Computed values

Compound  Symmetry  System  Method  Remark  Result  lab value
tetragonal Cu3PSe4  I-42m, tetragonal  -  r2SCAN meta-GGA  doubtful: the gap is so narrow that the bands may be inverted  hole mass (harmonic mean over directions) 0.159 m_e  -
tetragonal SnIn2MgAs4  I-42m, tetragonal  +1% biaxial strain in the (001) plane  GW (G₀W₀@HSE06)  -  calculated band gap 0.93 eV  -
orthorhombic ordered Mo0.5W0.5Te2  Pmm2, orthorhombic  -  r2SCAN+rVV10  -  density 7.729 g/cm³; mean distance to the nearest neighbour 2.720 Å; mean distance from Mo to its 6 nearest neighbours 2.720 Å; mean distance from W to its 6 nearest neighbours 2.721 Å  -
tetragonal Al2SrSe4  P4/nbm, tetragonal  -  DFT (PBEsol)  -  elastic constant C33 99.31 GPa; elastic constant C44 20.64 GPa; highest zone-centre vibration of the computed cell 436.1 cm⁻¹; Poisson's ratio (Hill average) 0.246; longitudinal speed of sound in a polycrystal 3.855 km/s; transverse speed of sound in a polycrystal 2.239 km/s  -
cubic Rb3SbSe4  I-43m, cubic  -  BEEF-vdW  -  mean electron mass 0.49 m_e  -
SnGe4SSe4  R3m  -2% uniaxial strain along [0001]  DFT (PBEsol)  doubtful: it relaxed to a cell whose proportions differ from the given one's by over 8%  lowest optical phonon at the zone centre (negative if imaginary) 44.27 cm⁻¹  -
trigonal BiPbPtO6  P312, trigonal  -1.2% biaxial strain in the (0001) plane  HSE06 hybrid DFT  without LO-TO splitting  top optical phonon 594 cm-1  -
marcasite FeS2  Pnnm  -  DFT (PBEsol)  -  shear modulus (Hill average) 138.9 GPa; Young's modulus (Hill average) 329.0 GPa; Poisson's ratio (Hill average) 0.184; longitudinal speed of sound in a polycrystal 8.386 km/s; transverse speed of sound in a polycrystal 5.218 km/s  FeS2 (Pa-3): shear modulus 125.7 GPa (295 K, Voigt-Reuss-Hill average of measured elastic constants); FeS2 (pyrite, Pa-3): Young's modulus 286.8 GPa (298 K, average value), Poisson's ratio 0.137, longitudinal speed of sound 8000 m/s (average P-wave velocity of mineral), transverse speed of sound 5.05 km/s
orthorhombic CaNaClBr2  Cmcm, orthorhombic  -  r2SCAN meta-GGA  -  mean electronic relative permittivity 2.905; long-wavelength refractive index (mean over directions) 1.704  -
tetragonal MgK2SiTe4  I-4, tetragonal  -  PET-MAD-S 1.6 (machine-learned potential)  -  lowest optical phonon at the zone centre (negative if imaginary) 32.94 cm⁻¹  -
Pt4Pd6LiAu  I4/mmm  -  HSE06 hybrid DFT  -  density of states within about 0.4 eV of the Fermi level 0.876 states/eV per atom  -
tetragonal ordered ZnS0.5Te0.5  P-4m2, tetragonal  +1.6% uniaxial strain along [001]  r2SCAN meta-GGA  -  mean transverse strain -0.546 %  -
tetragonal AuTaTi  P4/nmm, tetragonal  -  DFT (PBEsol)  -  energy of formation -0.31 eV/atom  -
tetragonal InPtCa2  P4/mmm, tetragonal  -  PET-MAD-S 1.6 (machine-learned potential)  -  volume 24.3 Å³/atom  -
trigonal ordered Ga0.875Al0.125S  P3m1, trigonal  +1% uniaxial strain along [11-20], other dimensions held  PET-MAD-S 1.6+D3(BJ) (machine-learned potential)  -  energy relative to the unstrained cell 0.829 meV/atom; uniaxial stress, positive in tension 1.198 GPa  -
tetragonal In2CuSnAu2  P-4m2, tetragonal  -  DFT (PBEsol)  -  volume 21.7 Å³/atom  -
orthorhombic VGaO4  Cmcm, orthorhombic  -  PBEsol+DMFT  -  largest lasting moment of a d shell in the paramagnet 0.041 μB; largest instantaneous moment of a d shell 1.474 μB  -
tetragonal BiMgK  P4/nmm, tetragonal  at 8 GPa  RS-DDH  -  calculated band gap 1.89 eV  BiMgK (P4/nmm) at ambient pressure: band gap 0.02 eV (single crystal, 5.2 K, scanning tunnelling spectroscopy)
orthorhombic SnZn2BaGe  Imm2, orthorhombic  -  mBEEF  -  energy of formation -0.35 eV/atom  -
trigonal Ti2TaSiC4  P3m1, trigonal  -  HSE06 hybrid DFT  -  volume 12.6 Å³/atom  -
tetragonal HfRbCsCl4Br2  I-4m2, tetragonal  -  HSE06 hybrid DFT  doubtful: the cell and its end members may not have kept one structure  energy of mixing from Rb2HfCl4Br2 and Cs2HfCl4Br2 in the I4/mmm structure 1.641 meV/atom  -
orthorhombic B4Se4Cl3F  Amm2, orthorhombic  -  RS-DDH  -  calculated band gap 3.84 eV  -
orthorhombic AlGa2BP4  Amm2, orthorhombic  -3% uniaxial strain along [010]  r2SCAN+D4  -  volume 17.6 Å³/atom  -
defect chalcopyrite CdIn2Te4  I-4  -  DFT (PBEsol)  -  energy of formation -0.32 eV/atom  -
tetragonal SnCdAgNaS4  I-4, tetragonal  -  DFT (PBEsol)  -  volume 25.0 Å³/atom  -
tetragonal AgBaP  I4_1md, tetragonal  -  DFT-LDA  doubtful: it includes the strain energy of another functional's geometry  energy of formation -0.75 eV/atom  -
cubic AgLaMg2  F-43m, cubic  -  HSE06 hybrid DFT  -  volume 24.7 Å³/atom  -
Ti4Si3Ge  C2/m  -  r2SCAN meta-GGA  -  lattice constant a 11.22 Å; lattice constant b 7.603 Å; lattice constant c 2.811 Å; density 4.889 g/cm³; mean distance to the nearest neighbour 2.611 Å; β of the conventional cell 99.16 °  -
CsCl-type MgAu  -  -  MACE-MPA-0 (machine-learned potential)  without LO-TO splitting  top optical phonon 184 cm-1  -
B8 BaO  -  -2.4% uniaxial strain along [1-100]  WC  -  energy relative to the unstrained cell 2.838 meV/atom; uniaxial stress, positive in tension -1.842 GPa  -
L21 Co2MnGe  -  -0.8% uniaxial strain along [111]  rev-vdW-DF2+SOC  -  density of states within about 0.2 eV of the Fermi level 0.311 states/eV per atom; largest spin moment on one atom 2.995 μB; largest orbital moment on one atom, in size 0.029 μB  unstrained Co2MnGe (L21, Fm-3m): ordered moment 3.6 μB (for Mn)
rhombohedral AgLi4Cl5  R3m, rhombohedral  +2% uniaxial strain along [1-100]  r2SCAN meta-GGA  -  lowest optical phonon at the zone centre (negative if imaginary) 19.06 cm⁻¹; mean electronic relative permittivity 2.608; long-wavelength refractive index (mean over directions) 1.615  -